Task: estimate the DFT (PBEsol) result for InAlPAs in Pmm2.
Answer: theoretical direct band gap 0.774 eV

Task: estimate the DFT (PBEsol) result for vacancy-ordered double perovskite HfK2Cl6.
Answer: theoretical direct band gap 3.833 eV

Task: estimate the optB88-vdW result for LaYV2O8 in I-4m2 (+2.25% shear strain between [110] and [001]).
Answer: theoretical direct band gap 2.933 eV

Q: What does HSE06@PBE give for Al3B5N8 in Pmm2 (at 0.5 GPa)?
A: The theoretical direct band gap is 4.878 eV.

Q: What does HSE06 hybrid DFT give for tetragonal lead tin titanium oxide Pb2SnTiO6 in #123?
A: The theoretical direct band gap is 3.027 eV.

Q: What does HSE06@PBE give for rhombohedral LiAsO2 in #166?
A: The theoretical direct band gap is 2.658 eV.

Task: estimate the DFT (PBE) result for orthorhombic lead gallium oxide PbGa2O4 in #40.
Answer: theoretical direct band gap 3.542 eV

Q: What does PBE0 give for trigonal indium gallium arsenide InGaAs2 in #156?
A: The theoretical direct band gap is 1.027 eV.
As measured, Ga0.5In0.5As (alloy, F-43m) has a band gap of 0.72 eV (polycrystal, 300 K, direct, n = 5e16 to 2.5e18 cm-3, photoconductivity).

Q: What does HSE06 hybrid DFT give for tetragonal GeSe2 in #122 (+3% uniaxial strain along [001])?
A: The theoretical direct band gap is 2.545 eV.
Experimentally, unstrained GeSe2 (P21/c) has a band gap of 2.5 eV (crystalline).

Task: estimate the HSE06 hybrid DFT result for tetragonal indium sulfide InS in #140.
Answer: theoretical direct band gap 0.700 eV
In the lab, InS (orthorhombic, Pnnm) shows a smallest direct gap of 2.58 eV (single crystal, 10 K, optical absorption).

Q: What does r2SCAN+rVV10 give for rhombohedral SnGeF2I2 in #166?
A: The theoretical direct band gap is 2.224 eV.

Q: What does HSE06 hybrid DFT give for tetragonal sodium silver selenide NaAgSe in #129 (+0.75% biaxial strain in the (001) plane)?
A: The theoretical direct band gap is 1.064 eV.